Simulation summary

Calculations on neutral antisite silicon on the germanium sublattice (Si_{Ge}) in Mg8SiGe3 (space group Pm-3m, #221) (relative to the pure elements, supercell of 24 atoms) with r2SCAN+D3(BJ) yield an energy of formation of 0.5 eV.

Calculations on Rb3InS3 (space group C2/m) with HSE06@PBE yield a calculated largest spacing between adjacent energy levels near the Fermi level of 3.416 eV and a calculated energy of the lowest unoccupied state relative to the highest occupied state of 3.416 eV.

With PBEsol, we obtain for an InAlSb2(11-20) slab (space group P3m1, #156) (d_slab = 8.9 Å) an electron affinity χ of 3.9 eV.

Measurements on the (110) surface of GaP (F-43m) find an electron affinity of 3.45 eV (single crystal, (110) face, cleaved surface, approximate preliminary value, photoemission). With HSE06@PBE, we obtain for the (110) facet of gallium(III) phosphide (GaP) (d_slab = 9.7 Å) an electron affinity χ of 4.1 eV.

With BLYP, we obtain for the (100) facet of gallium niobate (GaNbO4) (space group I-4m2, #119) (d_slab = 5.7 Å) a VBM depth below vacuum of 6.2 eV.

With PBE, we obtain for a (110) film of IrCuAl2 (about 8 Å thick, with Co for the outermost Al) a magnetic moment per atom of 0.5 μ_B/atom.

Calculations on In2Ga2PAs2Sb (space group Pmm2, #25) with PBE (remark: doubtful: it includes the strain energy of another functional's geometry) yield a formation energy of -0.2 eV per atom.

Calculations on a neutral S vacancy in Zr2CS MAX phase (space group P63/mmc) (32-atom cell, from the pure elements) with r2SCAN yield an energy of formation of 4.5 eV.

Calculations on SiGe3 (space group R3m) with PBE yield a formation energy of 0.0 eV per atom.

Calculations on a substitutional cadmium impurity at the copper site (Cd_{Cu}) in half-Heusler MgCuSb (space group F-43m, #216) (on 1 of 8 sublattice sites) with rev-vdW-DF2 yield a DOS within ~0.4 eV of E_F of 0.168 states/eV per atom.

With HSE06@PBE, we obtain for a sheet of Bi3SbSe6 (remark: doubtful) an electron affinity χ of 4.8 eV.

With WC, we obtain for Ti2RuAl (space group P4/mmm, #123) (remark: doubtful: the average over energy may be far from the value at the Fermi level itself, and can even change the other way) a DOS within ~0.4 eV of E_F of 0.807 states/eV per atom.

With PBE, we obtain for the (100) surface of GeSi3 (space group C2) (13.5 Å film, hydrogen-capped) a WF of 4.2 eV.

With r2SCAN+rVV10, we obtain for a neutral vacancy on the hafnium sublattice (V_{Hf}) in SmSI-type hafnium nitride chloride ((0001) biaxial strain ε = +1.6% (indexed on the ordered crystal's axes), 24 atoms per cell, elemental reference states) (remark: doubtful: it includes the strain energy of another functional's geometry) an energy of formation of 12.5 eV.

With PBE, we obtain for a neutral vacancy on the tungsten sublattice (V_{W}) in WMoS2Se2 (space group P-6m2, #187) (24-site supercell) (remark: doubtful) a net spin magnetisation per cell of 0.000 μ_B.

Calculations on Hf2ZrS4TeSe (space group Cm, #8) with GW (G₀W₀@PBEsol) yield a calculated electronic band gap of 1.0 eV.

With PBEsol, we obtain for luzonite-type AlGa3As4 a mean atomic volume of 23 Å³/atom.

Calculations on a Ta2VC3(010) slab (space group Immm, #71) (d_slab = 10.9 Å) with MACE-MPA-0 (machine-learned potential) yield a surface energy γ of 1.8 J/m².

Experimentally, undoped Mn2V2O7 (beta, monoclinic thortveitite-like, C2/m) has a band gap of 1.75 eV (powder, UV-vis diffuse reflectance). Calculations on a neutral manganese self-interstitial (Mn_{i}) in manganese pyrovanadate (Mn2V2O7) (space group C2/m, #12) (33-site supercell) with HSE06 yield a calculated largest spacing between adjacent energy levels near the Fermi level of 0.322 eV, a calculated energy of the lowest unoccupied state relative to the highest occupied state of 0.322 eV, a net spin magnetisation per cell of 37 μ_B and a maximum site-projected spin moment of 3.993 μ_B.

Calculations on a sheet of BiSb3O2S4 with r2SCAN yield an alloy formation energy referenced to the corresponding Sb2OS2 and Bi2OS2 sheets of 26.01 meV atom⁻¹.

Calculations on a substitutional silicon impurity at the aluminum site (Si_{Al}) (site 2 of 3) in InAl3O6 (space group R3, #146) (on 1 of 12 sublattice sites) with PBEsol yield a unit-cell parameter a of 4.981 Å, a cell parameter along the c axis of 13.23 Å, a ⟨d⟩ from the doped site to its 6 NNs of 1.842 Å and a volumetric strain based on volume per atom of 0.079 %.

Calculations on a (11-20) film of CaSi2 (about 8 Å thick, with Mg for the outermost Ca) with r2SCAN yield a WF of 4.7 eV.

Calculations on wurtzite aluminium phosphide with revPBE yield a mean atomic volume of 21 Å³/atom.

When bulk Cu2GeSe3 (Imm2) is measured, the band gap is 0.78 eV. Calculations on the (010) surface of orthorhombic Cu2GeSe3 (space group Imm2) (5.9 Å film) with LDA yield a calculated electronic band gap of 0.0 eV.

With r2SCAN+rVV10, we obtain for a neutral Cd-on-Sn antisite in MgCdSnSiO6 (space group R3) (70-atom cell) a net spin magnetisation per cell of 2 μ_B and a maximum site-projected spin moment of 0.245 μ_B.

Calculations on a Sc3Ga2N5(100) slab (space group C2/m, #12) (d_slab = 18.0 Å) with PET-OMAD-S+D3(BJ) (machine-learned potential) yield a surface energy γ of 3.3 J/m².

With rev-vdW-DF2, we obtain for a substitutional chlorine impurity at the iodine site (Cl_{I}) (site 2 of 2) in Ru2Br3I3 (space group Amm2, #38) (on 1 of 12 sublattice sites) (remark: doubtful) a DOS within ~0.4 eV of E_F of 0.643 states/eV per atom.

With PBEsol, we obtain for a CoPdNi(11-20) slab (space group P3m1, #156) (d_slab = 3.9 Å) a magnetic moment per atom of 1.0 μ_B/atom.

With PBE, we obtain for a substitutional manganese impurity at the rhenium site (Mn_{Re}) in TaRe (space group Cmmm, #65) (on 1 of 16 sublattice sites) a unit-cell parameter a of 3.196 Å, a unit-cell edge length b of 4.584 Å, a cell parameter along the c axis of 4.456 Å, a ⟨d⟩ from the doped site to its 8 NNs of 2.763 Å and a volumetric strain based on volume per atom of -0.424 %.

With PBE, we obtain for Sc3GaO6 (space group R3, #146) (remark: doubtful: it includes the strain energy of another functional's geometry) a formation energy of -3.0 eV per atom.

In the lab, Ta (bcc, Im-3m) shows a mean surface energy of 2.8 J/m². With PBE, we obtain for the (111) facet of tantalum metal (Ta) (space group Im-3m, #229) (d_slab = 4.8 Å) a surface energy γ of 2.7 J/m².

Measurements on SiO2 (amorphous) find an ionisation energy of 9.4 eV. With PBEsol+D3(BJ), we obtain for a rutile-type silicon dioxide(100) slab (d_slab = 6.3 Å) a VBM depth below vacuum of 8.7 eV.